Calculated properties

monoclinic Ag2Sc2S3Se (C2), (001)-plane biaxial strain: +2%, cell clamped out of plane by mBEEF => calculated VBM–CBM gap 2.15 eV
zinc blende cadmium sulfide, (110)-plane biaxial strain: +0.5% by r2SCAN (remark: without LO-TO splitting) => highest phonon wavenumber at q = 0 (without LO–TO splitting) 228 cm^-1; vs observed: CdS (F-43m): highest zone-centre phonon = 246 cm⁻¹ (film, 4.1 nm, 100 K, in situ resonant Raman)
monoclinic Rb2NaGaI4 (P2/m), at p = 4 GPa by LDA => cell volume per atom 32.4 Å³/atom
MgCd3ZnTe5 (R3m) by PBEsol => lowest ω_opt(Γ) (< 0 if imaginary) 21.29 cm^-1
trigonal calcium nitride (P-3m1), (10-10)-plane biaxial strain: +2.4% by HSE06 => lowest ω_opt(Γ) (< 0 if imaginary) 115.3 cm^-1
trigonal Ga2B4As3Sb3 (P3m1) by HSE06 => ΔE_f 0.07 eV per atom
Sr2Au4ZnAgAl4 (C2/m), at 1 GPa by PET-MAD-S 1.6 (machine-learned potential) => cell volume per atom 20.6 Å³/atom
C40 tungsten disilicide, uniaxial [11-20] strain of +1.6% by N12 => lowest ω_opt(Γ) (< 0 if imaginary) 135.6 cm^-1
Y3ZnAl3Si2 (P-62m) by LDA => calculated VBM–CBM gap 0.00 eV
trigonal MgCd7SSe7 (P3m1), (0001)-plane biaxial strain: -0.5% by DD-PBE0 => calculated smallest direct gap 1.788 eV
triclinic SrCu2SiS3Se (P1) by r2SCAN (remark: without LO-TO splitting) => highest phonon wavenumber at q = 0 (without LO–TO splitting) 511 cm^-1
tetragonal InB4PSb4 (I-4) by PET-OMAD-S (machine-learned potential) => cell volume per atom 18.6 Å³/atom